PPd6 in P21/c, #14; rev-vdW-DF2; volume 15.1 Å³/atom; vs lab value: volume = 14.72 Å³/atom (diffraction)
layer of atomic O on the Si-terminated TaSi2(10-12) surface, O coverage of 4.9 atoms/nm²; BEEF-vdW on rescaled rev-vdW-DF2 geometries (remark: the same calculation in rev-vdW-DF2 missed its lab check on pure metals); mean adsorption energy per O atom (O taken from gaseous H2O minus H2, negative if exothermic) -1.35 eV
Langmuir–Hinshelwood step H* + TiBr4* → TiBr3* + HBr* over silicon-terminated C49-TiSi2(021) (a < c < b cell); harmonic transition-state theory on RPBE//rev-vdW-DF2 (remark: the surface itself rearranges; probably too high; only an estimate, as no saddle converged); log10 of the backward rate constant in s⁻¹ (300 °C, per site at unit coverages) 13.1
fluorosilicate glass (SiOF) with 7% F (modelled as Si36F8O68), reaction Si-F + H2O → Si-OH + HF of one molecule with one Si-F bond, at one 1.58 Å bond picked for a low product, with the attacked Si bonded to 1 F and 3 O, and the leaving F to 1 Si, in the product; r²SCAN+rVV10 (remark: the glass is a bond-switching model); distance from the attacked Si to the molecule's O 1.61 Å
CuNiSb2 in P-3m1, #164, J ⟂ [11-20] within the (0001) surface plane, single crystal, Fuchs-Sondheimer-type diffuse surfaces with p = 0; r²SCAN + a Boltzmann size-effect model (remark: not checked against measurements; its bulk resistivity comes from a calculation that missed its lab check); square-wire resistivity at 295 K (5 nm wide) 29.1 μΩ cm; square-wire resistivity at 295 K (10 nm wide) 18.5 μΩ cm; square-wire resistivity at 295 K (20 nm wide) 13.1 μΩ cm
gas-phase reaction cyclo[C(CCH2)CHCHCHCH] → cyclo[C(CCH)CHCHCHCH] + H; CCSD(T)//PBE0-D3(BJ); reaction enthalpy at 298 K 343.7 kJ/mol
nitrogen-doped polar orthorhombic Hf0.5Zr0.5O2 (space group Pca2_1), N on 6.25% of anion sites, compensating V_O on 3.12% of O sites, stress-free, one SQS (Hf16Zr16O58N4), homogeneous switching, polar layers become spacers and spacers become polar; r²SCAN+rVV10 (remark: not checked against measurements); switching barrier 46.9 meV per formula unit; energy of the reversed state relative to the start, with the dopants left in place 40.2 meV per formula unit; spontaneous polarization (half the charge switched along c) 45.4 μC/cm²
aqueous [Nb(C6H5O7)(OH)3]⁻, distorted octahedral, singlet, ligand bound by 1 alcohol O and 2 carboxyl O, protonated at carboxyl O; ligand, in any protonation state: citrate; B3LYP-D4/C-PCM with no outer waters; highest harmonic wavenumber 3800 cm-1
diamond cubic silicon, (Al(Si)–v(Si)) defect complex, charge -2, spin 1/2, about C2h symmetry, nucleus: Si with 4 Si at 2.35 to 2.36 Å, 3.97 Å from the atom with the most spin, mean of 4 alike; DD-PBE0 on HSE06 geometries; net spin on the atom (in its Voronoi cell) 0.015 electrons
Ru(0001), with a quarter layer of O in hcp hollows (2×2), surface Ru atom (bonded to H and 9 Ru; 1.2 Å below the adsorbate-free surface's top heavy atom; one of 2 alike) beside intact adsorbed Ta(NMe2)5, coverage 0.99 per nm²; PBEsol ΔSCF on r²SCAN+rVV10 geometries (remark: its lab check passed, but had no case like this); core-level Ru 3d5/2 binding energy (from the Fermi level, calibrated to one measured line) 279.60 eV; core-level Ru 3d5/2 binding-energy shift (relative to the substrate's own line) -0.39 eV
single gas-phase pair of neutral In and Au atoms, pair energy minus the sum of the isolated-atom energies, lowest state found; scalar-relativistic ωB97M-V (remark: not checked against measurements); interaction energy (1.5 Å apart) 36.55 eV; interaction energy (1.6 Å apart) 22.70 eV; interaction energy (1.8 Å apart) 7.624 eV; interaction energy (2 Å apart) 1.154 eV; interaction energy (2.2 Å apart) -1.517 eV; interaction energy (2.4 Å apart) -2.496 eV
amorphous phase of In-Ga-Zn-O with 3:1:2 cation stoichiometry, Zn atom (neighbours O at 1.95, 1.99, 2.03 and 2.06 Å; H at 1.72 Å; nearest metal Zn at 2.84 Å; 1.72 Å from the defect) at interstitial H (charge 0; as H on metal; nearest metals Zn at 1.7 Å, Zn at 1.9 Å, Zn at 2.7 Å, In at 3.0 Å and Zn at 3.1 Å); LAK on r²SCAN geometries (remark: a learned potential made the glass; the structure isn't a minimum in HSE06; the isotropic part lacks core polarization; this form is never the stable one in HSE06); isotropic ⁶⁷Zn hyperfine coupling -3.7 MHz; principal ⁶⁷Zn hyperfine value (smallest in size) -8.4 MHz; principal ⁶⁷Zn hyperfine value (middle in size) 16.3 MHz; principal ⁶⁷Zn hyperfine value (largest in size) -19.1 MHz